Simulation summary

## NbTaS2Se2 (P-6m2, #187)
PBE+D3(BJ) results
density of states within about 0.2 eV of the Fermi energy: 0.857 states/eV per atom

## AgNi (R-3m, #166), +1.5% uniaxial deformation along [0001]
PBEsol results
average volume per atom: 14 Å^3/atom

## rutile GeO2 (P42/mnm, #136), +2.25% (001) biaxial strain, out-of-plane dimension fixed
PBE results
remark: doubtful
one-third of the trace of the high-frequency dielectric tensor: 4.819
n_avg (long-wavelength limit, mean over directions): 2.195
experiment: unstrained GeO2 (P42/mnm): electronic permittivity = 4.4 (along c); unstrained GeO2 (tetragonal, rutile, P42/mnm): refractive index = 2.05

## Al3NiRuIr (P3m1, #156)
MACE-MPA-0 (machine-learned potential) results
elastic stiffness coefficient c44: 75.76 GPa
Poisson's ratio (Hill): 0.310
speed of sound (longitudinal, polycrystalline): 6.016 km s⁻¹
polycrystalline transverse sound velocity: 3.157 km s⁻¹
elastic Debye temperature θD: 444.9 K